DFT results

Compound	Space group	System	Method	Theoretical smallest direct gap [eV]	experiment
W2MoS6	Cm	-	PBE	1.482	-
InAlYN3	P3m1	-	PBEsol	1.909	-
Sr2NF (strontium nitride fluoride)	R-3m	(11-20) face, 7.6 Å slab	PBE0@PBE	2.137	-
4H-ZnS	P63mc	(11-20) surface, 7.7 Å film	PBE	2.581	bulk ZnS (4H, P63mc): band gap = 3.85 eV
MgGeO3 (magnesium metagermanate)	C2/m	-	HSE06@PBE	4.454	MgGeO3 (Pbca): optical gap = 5.68 eV (polycrystal, 295 K, diffuse reflectance)
HgCdSSe	R3m	(11-20) face, 4.2 Å slab	HSE03	2.200	-
CdMg4S5	I-4m2	(100) face, 4.0 Å slab	HSE03	3.715	-
baddeleyite-type TaNO	-	(010) face, 5.0 Å slab	HSE06@PBE	1.728	bulk TaNO (P21/c): smallest direct gap = 2.67 eV (powder, optical)
diamond cubic Si	Fd-3m	(110) surface, 9.6 Å film, hydrogen-capped	HSE06	1.695	bulk Si (Fd-3m): smallest direct gap = 3.29 eV (single crystal, 300 K, low-field Schottky-barrier electroreflectance)
PtKCsCl3Br3	R3m	(11-20) face, 15.0 Å slab	PBEsol	1.496	-
HfSiO4 (hafnium silicate)	Cmmm	(010) face, 6.5 Å slab	HSE06@PBE	3.947	-
α-PbF2	Pnma	(010) surface, 3.9 Å film	HSE06@PBE	5.977	bulk PbF2 (cubic, Fm-3m): band gap = 5.0 eV